We ran PBEsol on VTe4 (100) [P4/mcc, no. 124] (6.4 Å thick) and found that its work function φ is 4.59 eV.
When La2PdCu3As4 [P-4m2] is calculated with PBEsol, the mean density of states in a window of roughly ±0.4 eV centred on EF is 0.315 states/eV per atom.
When SnGe14Si [P3m1, no. 156] is calculated with HSE06, the formation energy from the elements is 0.04 eV atom⁻¹.
When CsRb3Pd2H4 [Amm2, no. 38] is calculated with LDA (remark: doubtful), the hole eff. mass (directional harmonic avg.) is 2.502 mₑ.
We ran HSE06 on MgVN2 (11-20) [R-3m, no. 166] (5.8 Å thick) (remark: doubtful) and found that its calculated energy gap is 0.62 eV.
When HfTiCu [P4/mmm, no. 123] is calculated with r²SCAN, the mean density of states in a window of roughly ±0.2 eV centred on EF is 0.503 states/eV per atom.
We ran r²SCAN on a neutral scandium vacancy (site 2 of 2) in YSc7N8 [Fm-3m, no. 225] (supercell size: 32 atoms) and found that its average outward relaxation of the first-neighbor shell around the defect is 0.102 angstrom and its largest atomic shift in the host crystal is 0.108 angstrom.
We ran HSE06 on orthorhombic LaInO3 [Pnma] and found that its V/N is 14.0 Å^3/atom. Experiment gives it a volume of 13.97 Å³/atom (295 K, diffraction).
When tantalum at the titanium position (site 2 of 2) in AgCrTiS4 [P2, no. 3] (1 in every 4 substituted) is calculated with r²SCAN+rVV10, the calculated widest gap in the density of states around EF is 0.243 eV and the calculated E_LUMO − E_HOMO is 0.000 eV.
When Ga6PAs5 [C2] is calculated with HSE06, the formation energy from the elements is -0.47 eV atom⁻¹.
We ran PBEsol on AgZnCdAlS4 [I-4] and found that its crystal density is 4.307 g/cm^3, its mean nearest-neighbour (NN) spacing is 2.334 angstrom, its cell length a is 5.626 angstrom, its unit-cell parameter c is 10.74 angstrom, its mean bond length at the Zn site for 4-fold coordination is 2.325 angstrom and its mean bond length at the Cd site for 4-fold coordination is 2.524 angstrom.
When neutral antisite tin on the palladium sublattice in Sr5Pd2Sn [Fmmm, no. 69] (32-atom simulation cell, with respect to the elemental phases) is calculated with r²SCAN, the formation energy is -0.36 eV.
We ran r²SCAN on selenium at the tellurium position in CdI2-type PdTe2 (1 in every 36 substituted) and found that its ΔE_sub is 0.10 eV.
We ran mBEEF on PdCu4 (010) [C2/m, no. 12] (7.3 Å thick) and found that its mean density of states in a window of roughly ±0.2 eV centred on EF is 0.314 states/eV per atom.
We ran PET-MAD-S 1.6 (machine-learned potential) on ZrWMoN2 (010) [Cc, no. 9] (5.2 Å thick) and found that its surface formation energy is 2.47 J/m2.
We ran PBEsol on SrRhNiGa2 (100) [I-4m2, no. 119] (8.2 Å thick) and found that its calculated energy gap is 0.00 eV.
When neutral antisite zinc on the antimony sublattice in Zn2BiSbO6 [R-3, no. 148] (40-atom simulation cell, with respect to the elemental phases) is calculated with PET-OMAD-S (machine-learned potential), the formation energy is 4.05 eV.
When an isolated sheet of SnZnSSe [R3m, no. 160] (2 layers thick) is calculated with LDA (remark: doubtful), the VBM depth below vacuum is 5.47 eV.
When TiCoP (001) [Pnma, no. 62] (13.5 Å thick) is calculated with HSE06, the calculated energy gap is 0.00 eV.
We ran MACE-MPA-0 (machine-learned potential) on platinum at the palladium position (12-fold site) in La3Pd5Si [C2/m, no. 12] (1 in every 20 substituted) and found that its ΔE_sub is -0.47 eV.
We ran r²SCAN on the (11-20) surface of YHfN2 [R-3m] (6.5 Å film) and found that its surface formation energy is 2.57 J/m2.
When neutral antisite ruthenium on the titanium sublattice in K2TiRuO6 [Fm-3m, no. 225] (40-atom simulation cell, with respect to the elemental phases) is calculated with r²SCAN+rVV10, the formation energy is 6.58 eV.
When Fe3Co8NiPd [Cm, no. 8] is calculated with r²SCAN (remark: doubtful: it includes the strain energy of another functional's geometry), the formation energy from the elements is -0.01 eV atom⁻¹.
When a neutral antimony vacancy in Hf6VSb2 [P31m, no. 157] (27-atom simulation cell, with respect to the elemental phases) is calculated with MACE-MPA-0 (machine-learned potential), the formation energy is 3.38 eV.
When Mn2SnF6 [P-31m, no. 162] is calculated with r²SCAN, the magnetic moment is 1.11 μB per atom.
We ran SCAN+rVV10 on Hf8AlGa3N4 [R-3m, no. 166] (remark: doubtful: it includes the strain energy of another functional's geometry) and found that its mixing energy relative to Hf2GaN and Hf2AlN in the R-3m structure is 1.075 meV per atom.
We ran PBEsol on TlInF3 [C2/m] and found that its hole eff. mass (directional harmonic avg.) is 1.663 mₑ, its G_Hill is 8.90 GPa, its Hill-averaged Young's modulus is 24.10 GPa, its νH is 0.354 and its longitudinal wave velocity of the polycrystalline aggregate is 2.418 km/s.
We ran r²SCAN on CrB-type HfAl (110) [Cmcm, no. 63] (12.3 Å thick) and found that its mean density of states in a window of roughly ±0.2 eV centred on EF is 0.832 states/eV per atom.
We ran MACE-MPA-0 (machine-learned potential) on Sc2TiRh3 [P4/mmm] and found that its V/N is 16.2 Å^3/atom.
When TiV3N4 [Pm-3m] is calculated with r²SCAN, the crystal density is 6.007 g/cm^3, the mean nearest-neighbour (NN) spacing is 2.070 angstrom, the cell length a is 4.140 angstrom, the mean bond length at the Ti site for 6-fold coordination is 2.070 angstrom and the mean bond length at the V site for 6-fold coordination is 2.070 angstrom.
When Ba2AuSb [Fm-3m] is calculated with HSE06, the incompressibility is 33 GPa.
When NbMnRuIr [F-43m] is calculated with PBEsol, the incompressibility is 246 GPa.